Crystal & Space group & Case & Method & Computed band gap [eV] & lab value \\
\hline
Ga5AlP3As3 & Pmm2 & -1% uniaxial strain along [001] & revPBE & 1.33 & - \\
RbAgCl2 & P-3m1, trigonal & at the lattice parameters of RbAgBr2 & HSE03 & 3.66 & - \\
NbWCN & Pmm2, orthorhombic & [001]–[010] shear strain: +1.5% & rev-vdW-DF2 & 0.00 & - \\
4H-ZnS & - & initial structure: P63mc, variant 1 & HSE06@PBE & 3.18 & band gap = 3.85 eV (4H) \\
Pb2ZrSnO6 & I4/m, tetragonal & - & HSE06@PBE & 3.36 & - \\
beta-NaFeO2-type ZnGeN2 & - & (001) in-plane biaxial strain of +4.5% & PBEsol & 1.33 & unstrained ZnGeN2 (Pna21): band gap = 3.4 eV (photoluminescence) \\
MoGa & Cmcm, orthorhombic & - & r2SCAN & 0.00 & - \\
PtTi & Pm-3m, cubic & at the lattice parameters of CoTi & PBEsol & 0.00 & - \\
SiO2 & Cc, monoclinic & -3.6% strain along [010], no Poisson relaxation & LDA & 5.62 & unstrained SiO2 (amorphous): band gap = 8.9 eV (approximate) \\
Pb2Ge2Se3Te3 & Cm & +1.5% uniaxial strain along [010] & PBE & 0.00 & - \\
hexagonal close-packed Os & - & at 7.5 GPa & r2SCAN & 0.00 & Os (P63/mmc) at ambient pressure: band gap = 0 eV (a metal, no gap) \\
Mn2P & P-62m, hexagonal & - & PW91 & 0.00 & band gap = 0 eV (a metal, no gap) \\
BaFeO3 & Pm-3m, cubic & [001]–[110] shear strain: +1.5% & HSE06 & 0.00 & - \\
tetragonal BaTiO3 & P4mm, tetragonal & (001) in-plane biaxial strain of +1% & HSE06 & 3.10 & BaTiO3 (P4mm): band gap = 3.2 eV (undoped) \\
WSeS & - & sheet, +1.5% uniaxial strain along a shortest lattice vector & HSE06@PBE & 2.09 & - \\
Ba2ZrTiO6 & Fm-3m, cubic & - & GW (G0W0 from PBE) & 3.80 & Ba2ZrTiO6 (alloy, Pm-3m): band gap = 3.3 eV (diffuse reflectance) \\